Crystal	Symmetry	Case	Functional	Remark	Result	lab value
RaSm2W4O16	C2/c	-	DFT-HSE06	4f moments left out	net spin moment 0.0 Bohr magnetons per atom	-
AlB2-type CaGa2	P6/mmm	(0001) surface, sites: 1	RPA, on RPBE's structures	-	E_ads(H) from the RPA -0.46 eV	-
CaY2Te3	P-3m1	-	r2SCAN+rVV10	-	net spin moment 0.0 Bohr magnetons per atom	-
Ba4HfO6	R-3c	-	an estimate of Ce³⁺'s light (PBEsol ΔSCF and a learned potential's force constants, scaled to measurement)	-	est. Ce(III) 5d-to-4f transition energy in emission 1.92 eV	-
HfSnO4	P2/c	(1 1 0)-oriented surface	DFT-r2SCAN	-	E_surf 1.5 J/m^2	-
Mg2Ag6Ga	P42/mnm	-	r2SCAN+rVV10	-	net spin moment 0.0 Bohr magnetons per atom	-
tellurobismuthite (Bi2Te3)	-	-	r2SCAN+D4	-	formation energy from the elements -0.3 eV/atom	formation enthalpy -78.24 kJ/mol (298 K)
TaCoNi2	Amm2	neutral Ni vacancy, Ni-rich chemical potentials	DFT-r2SCAN	-	E_f 1.8 eV	-
melilite-type Ba2CdGe2O7	-	-	r2SCAN+rVV10	-	formation energy from the elements -2.3 eV/atom	-
Ti3SnO8	P2/m	-	DFT-r2SCAN	-	self-trapped hole (STH) binding energy 0.17 eV; self-trapped hole level depth 1.16 eV	-
PdSe2	C2/c	-	G0W0@r2SCAN, before the exciton	-	calculated G0W0 band gap without excitonic effects 0.34 eV	-
Zr3TlO	Cmcm	-	DFT-r2SCAN	-	net spin moment 0.0 Bohr magnetons per atom	-
Ba2V5O9	P4/mmm	-	DFT-r2SCAN	-	formation energy from the elements -2.7 eV/atom	-
HgSiF6	R-3	-	r2SCAN+rVV10	-	formation energy from the elements -2.8 eV/atom	-
alpha-rhombohedral B	-	-	GW (G0W0@r2SCAN)	-	calculated Eg 2.1 eV	B (β-rhombohedral, R-3m): band gap 1.56 eV (intrinsic, approximate)
EuNi2Sb2	I4/mmm	(1 1 6)-oriented surface	r2SCAN+rVV10	-	E_surf 0.9 J/m^2	-
Ag16Cu8PdO4(PO4)7	P1	-	DFT-HSE06	-	calculated Eg 1.0 eV	-
ordered Zr0.5Ti0.5B2	P6/mmm	-	r2SCAN+rVV10	-	net spin moment 0.0 Bohr magnetons per atom	-
ZrVTc	Imma	-	DFT-r2SCAN	-	K0 193 GPa	-
MgZrN2	P3m1	-	DFT-r2SCAN	-	calculated Eg 2.6 eV	-
PtAsS	P2_13	neutral Pt vacancy	DFT-r2SCAN	-	M_tot(with vacancy) − M_tot(pristine) 0.00 Bohr magnetons	-
CaCu2S2	P-3m1	-	an optimally tuned hybrid (PBE-based)	-	tuned percentage of short-range HF exchange 25.6 %; ⟨r²⟩ − ⟨r⟩² of the Wannier function used for tuning 2.47 Å²	-
FeIn(BO3)2	R-3	-	r2SCAN+U	-	K0 185 GPa	-
Zr2PtAl3	R-3m	-	DFT-r2SCAN	-	shear modulus 94 GPa; Young's modulus 231 GPa	-
Hf4BN3	Pm-3m	-	DFT-PBEsol	-	volumetric mass density 13.39 g/cm³; E_hull (compound itself excluded from the hull) 12 meV/atom; DOS at EF 0.27 per eV per atom	-
AsTeSe	C2/m	-	r2SCAN+rVV10	-	formation energy from the elements 0.0 eV/atom	-
thortveitite-type Sc2Si2O7	-	-	r2SCAN0	-	atomic volume 11 Å^3/atom	volume 11.47 Å³/atom (diffraction)
diopside (CaMgSi2O6)	C2/c	-	DFT-r2SCAN	-	shear modulus 74 GPa; Young's modulus 182 GPa	shear modulus 67 GPa (pyroxene, 300 K), Young's modulus 165 GPa (diopside, polycrystal, quasi-isotropic average)
beta-MgMoO4	-	interstitial Na atom	r2SCAN, against HSE06's band edges	-	defect donor level below the conduction band edge 1.53 eV; deepest defect energy level (above the VBM or below the CBM, whichever is closer) 1.53 eV	-
melilite-type Ca2BeSi2O7	-	-	G0W0 with the Bethe-Salpeter equation (from r2SCAN)	estimated for the indirect exciton, with the direct one at 7.78 eV	calculated optical energy gap from BSE on top of G0W0 7.48 eV	-
PdCrO2	R-3m	-	DFT-r2SCAN	-	maximum local magnetic moment 2.34 Bohr magnetons; μ_0M_s 0.00 T; abs(P(EF)) 0.00 %; energy gain of the FM state over the most stable alternative spin configuration -38 meV per magnetic atom	ordered moment 2.2 μB (delafossite, single crystal, for Cr, 2 K, single-crystal neutron diffraction)
Ho6Ni2Ga	Immm	(0 1 1)-oriented surface, ISPIN = 1	DFT-r2SCAN	-	E_surf 1.2 J/m^2	-